RPBE predicts that V2O5 (space group I4/mmm) (remark: doubtful: it includes the strain energy of another functional's geometry) has an E_form of -2.0 eV atom⁻¹. In the lab, V2O5 (Pmmn) shows a formation enthalpy of -1550 kJ/mol (298 K, Kubaschewski thermochemical tables).

GGA-PBEsol gives GaAlN2 (space group P4/mmm) a ρ_calc of 5.840 g/cm3, a ⟨dNN⟩ of 2.069 Å, a lattice parameter along the a axis of 2.926 Å, a length of lattice vector c of 4.142 Å and an avg. NN distance at the Ga site (6 neighbors) of 2.070 Å.

rev-vdW-DF2 gives HfTaCN (space group P3m1) a DOS within ~0.2 eV of EF of 0.191 states/eV per atom and an average Fermi velocity of 5.230 10⁵ m/s.

SevenNet-0 (machine-learned potential) predicts that Co2ZrSi6 (space group I4/mmm) has an elastic tensor component C44 of 54.20 GPa.

PET-MAD-S 1.6 (machine-learned potential) gives Li3Cd (space group Fm-3m) (lattice parameters set to Li3Pt values) (remark: without LO-TO splitting) a highest-frequency Γ mode without LO–TO splitting of 449 cm⁻¹.

SevenNet-l3i5 (machine-learned potential) predicts that trirutile ZnTa2O6 has a min. optical phonon freq. at Γ (imag. as negative) of 34.82 cm⁻¹.

GGA-PBEsol predicts that HfTiZr2O8 (space group I-42m) has a V/N of 11 Å^3/atom.

MACE-MPA-0 (machine-learned potential) gives Cd2SeTe (space group P3m1) a K0 of 36 GPa.

rev-vdW-DF2 predicts that PbTaCSn (space group P3m1) has an E_form of 0.6 eV atom⁻¹.

GGA-PBE predicts that ScGaN2 (space group R-3m) ((10-10) biaxial strain, ε = +0.5%) has a min. optical phonon freq. at Γ (imag. as negative) of 114.8 cm⁻¹, a mean electronic dielectric constant ε∞ of 9.116 and a directionally averaged long-wavelength refractive index of 3.019.

MACE-MPA-0 (machine-learned potential) predicts that Mg2TiSiO6 (space group R3) has a G_VRH of 94.06 GPa, a VRH Young's modulus of 237.7 GPa, an elastic tensor component C11 of 348.4 GPa, an elastic tensor component C12 of 134.3 GPa, an elastic tensor component C13 of 72.86 GPa and an elastic tensor component C33 of 275.9 GPa.

PET-OMat-S (machine-learned potential) gives ZrTaTi2Ge2Si6 (space group C2) a V/N of 15 Å^3/atom.

GGA-PBEsol predicts that CoPdGeSi (space group Pmn2_1) has a DOS within ~0.2 eV of EF of 0.341 states/eV per atom.

SevenNet-l3i5 (machine-learned potential) predicts that BaHfZn2 (space group P4/mmm) (+2% [110] uniaxial strain) (remark: doubtful: it relaxed to a cell whose proportions differ from the given one's by over 8%; without LO-TO splitting) has a highest-frequency Γ mode without LO–TO splitting of 164 cm⁻¹.

DFT-LDA predicts that InGaPSb (space group P3m1) has a V/N of 27 Å^3/atom.

GGA-PBEsol predicts that Sr2ZrSnO6 (space group P4mm) has an E_form of -2.8 eV atom⁻¹.

LAK gives ZrWMo2N4 (space group P2/m) (-1.5% [010] uniaxial strain) a DOS within ~0.2 eV of EF of 0.454 states/eV per atom.

B3LYP predicts that TiSi3O8 (space group P-4m2) has a calculated direct band gap of 6.330 eV.

GGA-PBE gives GeSc2Se2Te2 (space group I-4m2) a V/N of 27 Å^3/atom.

GGA-PBEsol gives LiYCu4 (space group F-43m) (-1.5% [110] uniaxial strain) a DOS within ~0.2 eV of EF of 0.600 states/eV per atom, a ΔE vs. the undeformed cell of 0.729 meV/atom and an applied uniaxial stress (σ > 0 for tension) of -1.309 GPa.

GGA-PBE gives Hf2TiSiO8 (space group I-4m2) an E_form of -3.2 eV atom⁻¹.

HSE gives Ga3AlAs4 (space group R3m) (+2% uniaxial strain along [1-100]) a calculated direct band gap of 1.430 eV. Experimentally, Ga0.75Al0.25As (alloy, F-43m) has a band gap of 1.81 eV (film, 300 K, direct, reflectivity).

PBE+D3(BJ) gives AlP (space group F-43m) (lattice parameters set to AlAs values) a calculated bandgap of 1.8 eV. Experimentally, unstrained AlP (F-43m) has a band gap of 2.45 eV (300 K).

PBE+U gives Cs3FeNi2F9 (space group P6_3/mmc) a calculated gap between occupied and unoccupied bands at the sampled k-points (may overestimate the band gap, reported as 0 below 0.1 eV) of 3.94 eV.